First-principles data

When Y2InN3 (Pmmm) is calculated with DFT-r2SCAN (remark: doubtful: it includes the strain energy of another functional's geometry), the ΔH_f is -1.31 eV per atom.
When a sheet of MoSSe (C2/m) (2 layers) is calculated with BLYP, the IP is 4.86 eV.
We ran DFT-PBEsol on a (111) slab of alpha-germanium (H-capped slab of thickness 13.1 Å) and found that its calculated energy band gap is 0.34 eV.
We ran PBE+D3(BJ) on an isolated sheet of ZrSnSe₄ (P2/m, #10) (1L) and found that its energy of cleavage is 0.39 J m⁻².
We ran PW91 on a (100) slab of Ti₃Ta₂NbC₆ (C2/m, #12) (thickness t = 14.0 Å) (remark: doubtful: it includes the strain energy of another functional's geometry) and found that its surface energy is 3.47 J m⁻².
We ran DFT-PBEsol on a neutral vacancy on the scandium sublattice (VSc) (6-fold site) in Sr₂Sc₂CAs₂ (P6̄m2, #187) (cell size N_atoms = 28) and found that its density of electronic states g(E) within roughly 0.4 eV on either side of the Fermi level is 0.551 states/eV per atom.
We ran DFT-PBE on a neutral vacancy on the arsenic sublattice (VAs) (site 6 of 7) in GaAl₆As₇ (Cm, #8) (pure-element reservoirs, 42-atom supercell) and found that its ΔE_f is 3.94 eV.
We ran DFT-PBEsol on the (010) surface of TiPdSi2 (P21/m) (7.0 Å film) and found that its ⟨d_NN⟩ is 2.418 Å, its slab thickness between the outermost nuclei is 5.646 Å and its shortest interatomic contact is 2.318 Å.
When a neutral vacancy on the copper sublattice (VCu) (4-fold site) in Cu₃In₂AlO₆ (C2/m, #12) (cell size N_atoms = 36) is calculated with DFT-PBEsol, the average displacement of first-nearest-neighbor atoms away from the defect site is 0.054 Å and the maximum atomic displacement in the host lattice is 0.107 Å.
We ran DFT (LDA) on a neutral Pb vacancy in PbCdBr4 (P2/m) (24-atom cell) and found that its net spin magnetic moment per cell is 0.000 μB and its highest spin moment of any atom is 0.000 μB.
When a substitutional cadmium impurity at the indium site (CdIn) in In₂PAs (P4̄m2, #115) (12.5% Cd doping) is calculated with DFT-PBEsol, the cell length a is 4.218 Å, the c is 5.984 Å, the average distance from the dopant site to its 4 nearest neighbors is 2.564 Å and the per-atom volume change ΔV/V_0 is -0.568 %.
When a (100) slab of Sr₄Bi₂O (I4/mmm, #139) (thickness t = 7.6 Å) is calculated with DFT-PBE, the surface energy is 0.72 J m⁻².
When a neutral vacancy on the zinc sublattice (VZn) in Mg₂ZnO₃ (P3̄m1, #164) (+3% equibiaxial strain in (0001) ∥ cubic {111}, supercell size: 24 atoms, pure elemental reservoirs) is calculated with LAK (remark: doubtful: it includes the strain energy of another functional's geometry), the ΔE_f is 5.81 eV.
We ran DFT-r2SCAN on Zn₃As₂P₄ (P4̄3m, #215) and found that its ΔH_f is 0.09 eV per atom.
We ran DFT-PBE on RhCo2 (P-3m1) and found that its ΔH_f is 0.07 eV per atom.
When tetragonal perovskite monostrontium ruthenate (I4/mcm, #140) is calculated with HSEsol, the magnetic moment per atom is 0.40 Bohr magnetons per atom. In experiments on SrRuO3 (orthorhombic distorted perovskite (GdFeO3 type), Pnma), the saturation moment per atom is 0.28 μB (high-field magnetization).